First-principles data

tetragonal H1 Li1 O1 in P4/nmm, -1.6% uniaxial strain along [110] by PBE+D3(BJ) (remark: without LO-TO splitting) => highest optical phonon frequency at Γ 3785 cm^-1 [experiment: unstrained H1 Li1 O1 (P4/nmm): highest zone-centre phonon = 3678 cm⁻¹ (powder, infrared absorption)]
tetragonal Lu1 N5 Sc4 in I4/m by PET-OMat-S (machine-learned potential) (remark: without LO-TO splitting) => highest optical phonon frequency at Γ 554 cm^-1
MgTe in F-43m by PBEsol (remark: without LO-TO splitting) => highest optical phonon frequency at Γ 238 cm^-1 [experiment: MgTe (phase not stated): zone-centre TO phonon = 235 cm⁻¹ (300 K, Raman spectroscopy)]
1T-TaSe<sub>2</sub>, -0.75% biaxial strain in the (0001) plane by r2SCAN+rVV10 (remark: without LO-TO splitting) => highest optical phonon frequency at Γ 270 cm^-1
hexagonal ordered W<sub>0.5</sub>Mo<sub>0.5</sub>Te<sub>2</sub> in P-6m2, +1.5% biaxial strain in the (0001) plane by rev-vdW-DF2 (remark: without LO-TO splitting) => highest optical phonon frequency at Γ 280 cm^-1
orthorhombic Co1 Fe3 Ni5 Pd3 in Pmm2 by MACE-MPA-0 (machine-learned potential) (remark: without LO-TO splitting) => highest optical phonon frequency at Γ 244 cm^-1
hexagonal close-packed Lu by r2SCAN (remark: without LO-TO splitting) => highest optical phonon frequency at Γ 130 cm^-1
hexagonal C1 Sn1 in P6<sub>3</sub>mc by PBEsol (remark: without LO-TO splitting) => highest optical phonon frequency at Γ 650 cm^-1
trigonal Al5 As3 Ga1 P3 in P3m1 by GFN1-xTB (tight binding) (remark: without LO-TO splitting) => highest optical phonon frequency at Γ 431 cm^-1
monoclinic Ge1 Ni3 Pt1 Si3 in Pm by PET-OMat-S (machine-learned potential) (remark: without LO-TO splitting) => highest optical phonon frequency at Γ 405 cm^-1
La2O2Te in I4/mmm, on the lattice of Gd2O2Te by PBEsol (remark: without LO-TO splitting) => highest optical phonon frequency at Γ 479 cm^-1
In1 Se1, freestanding sheet by PBE (remark: without LO-TO splitting) => highest optical phonon frequency at Γ 216 cm^-1